Calculated properties

optB88-vdW gives NaCuS (P4/nmm) a mass density of 3.89 g/cm^3.
r2SCAN+rVV10 gives LiCeBi2 (P4/nmm) a ΔE<sub>f</sub> of -0.81 eV atom⁻¹.
r²SCAN gives Ti<sub>4</sub>NbGaTe<sub>2</sub> (C2/m) a calculated E<sub>g</sub> of 0.00 eV.
r²SCAN predicts that Rb<sub>4</sub>Au<sub>5</sub> (Pmmm) has a cell volume per atom of 32.5 Å³/atom.
GGA-PBE gives VMoC<sub>2</sub> (R-3m) a cell volume per atom of 9.7 Å³/atom.
r²SCAN predicts that UCo<sub>3</sub>C (Pm-3m) has a ΔE<sub>f</sub> of 0.10 eV atom⁻¹.
r²SCAN predicts that Sr<sub>2</sub>MnVO<sub>6</sub> (I4/mmm) has a site magnetic moment (max.) of 3.17 μ_B and a magnetization of 0.40 T.
GGA-PBE gives Ca<sub>3</sub>Ni<sub>4</sub>Ga<sub>4</sub> (I-43m) a net spin moment of 0.00 μ_B/atom.
HSEsol gives Cs<sub>2</sub>ZnBrCl<sub>3</sub> (Pnma) a cell volume per atom of 33.6 Å³/atom.
r²SCAN gives BaGdSb (I4/mmm) a calculated E<sub>g</sub> of 0.00 eV.
r²SCAN gives NpF<sub>4</sub> (I422) a cell volume per atom of 13.8 Å³/atom.
GGA-PBE predicts that CaNi<sub>2</sub>B<sub>6</sub> (Immm) (non-spin-polarized) has a mass density of 4.50 g/cm^3, an E<sub>coh</sub> of 5.71 eV atom⁻¹ and a DOS(E<sub>F</sub>) of 0.30 per eV per atom.
r2SCAN+rVV10 gives LaNiSi (P4/nmm) a mass density of 6.30 g/cm^3, a ΔE vs. competing phases of 32 meV/atom, an E<sub>coh</sub> of 5.38 eV atom⁻¹ and a DOS(E<sub>F</sub>) of 0.68 per eV per atom.
r²SCAN gives SrCaZn<sub>2</sub>Si<sub>2</sub> (P-3m1) (non-spin-polarized) a rigidity modulus of 46.4 GPa and a modulus of elasticity in tension of 110 GPa.
r2SCAN+rVV10 predicts that Cs<sub>4</sub>CrSiP<sub>4</sub> (P2/m) has a ΔE<sub>f</sub> of -0.57 eV atom⁻¹.
r2SCAN+U predicts that FeCr2O7 (C2) has a site magnetic moment (max.) of 3.55 μ_B, a magnetization of 0.00 T and an energy advantage of parallel spin alignment over the best alternative arrangement of -10 meV per magnetic atom.
In experiments on BaCO3 (Pnma), the volume is 15.19 Å³/atom (diffraction). GGA-PBE predicts that monoclinic BaCO3 (P21/m) has a cell volume per atom of 16.2 Å³/atom.
r2SCAN+rVV10 predicts that BaTiSe3 (P63/mmc) has a net spin moment of 0.00 μ_B/atom.
As measured, HoAu4 (I4/m) has a volume of 18.48 Å³/atom (diffraction). GGA-PBE predicts that HoAu<sub>4</sub> (Pmm2) has a cell volume per atom of 19.5 Å³/atom.
r2SCAN with spin-orbit coupling gives Cs2Ra2Pt3 (I213) a valley splitting at the valence band maximum (r2SCAN) of 0.000 meV.
r²SCAN predicts that Ag2PbGeS4 (Pmn21) has a −ΔE<sub>rxn</sub> for O<sub>2</sub> uptake of 4.09 eV per molecule and a gravimetric O<sub>2</sub> uptake in the first step of 1.3 %.
r²SCAN gives ScBeC<sub>2</sub> (Amm2) a ΔE<sub>f</sub> of -0.23 eV atom⁻¹.
When ZnS (F-43m) is measured, the volume is 19.78 Å³/atom (diffraction). GGA-PBEsol predicts that cubic ZnS has a cell volume per atom of 19.2 Å³/atom.
r²SCAN gives HfMoB<sub>2</sub>(013) (Amm2) a γ<sub>surf</sub> of 3.25 J/m^2.
r²SCAN predicts that Na<sub>2</sub>CrO<sub>4</sub> (Cmcm) has a net spin moment of 0.00 μ_B/atom.
r²SCAN gives Mn2Co2N (P4/mmm) a rigidity modulus of 97 GPa and a modulus of elasticity in tension of 246 GPa.
r²SCAN predicts that LaCo3B2 (P6/mmm) (no spin) has a mass density of 8.28 g/cm^3, an E<sub>coh</sub> of 5.32 eV atom⁻¹ and a DOS(E<sub>F</sub>) of 0.66 per eV per atom.
r2SCAN+rVV10 gives GdBiI<sub>5</sub>Br (P1) (remark: the magnetic order is undecided) a site magnetic moment (max.) of 6.98 μ_B, a magnetization of 0.24 T and an energy advantage of parallel spin alignment over the best alternative arrangement of 0.0 meV per magnetic atom.
r2SCAN+U gives Tl<sub>2</sub>MnO<sub>4</sub> (Fd-3m) a site magnetic moment (max.) of 4.10 μ_B, a magnetization of 0.00 T, a magnitude of the spin polarisation of the Fermi-level density of states of 0.0 % and an energy advantage of parallel spin alignment over the best alternative arrangement of -22.2 meV per magnetic atom.
HSE06+D3 predicts that Cs5(O2)F5 (Cmmm) has a net spin moment of 0.17 μ_B/atom.
r2SCAN+rVV10 gives RbPtP (P-6m2) a ΔE<sub>f</sub> of -0.56 eV atom⁻¹.
r2SCAN+rVV10 gives double perovskite La<sub>2</sub>FeCrO<sub>6</sub> (P2<sub>1</sub>/c) a site magnetic moment (max.) of 3.85 μ_B, a magnetization of 0.20 T and an energy advantage of parallel spin alignment over the best alternative arrangement of -66 meV per magnetic atom.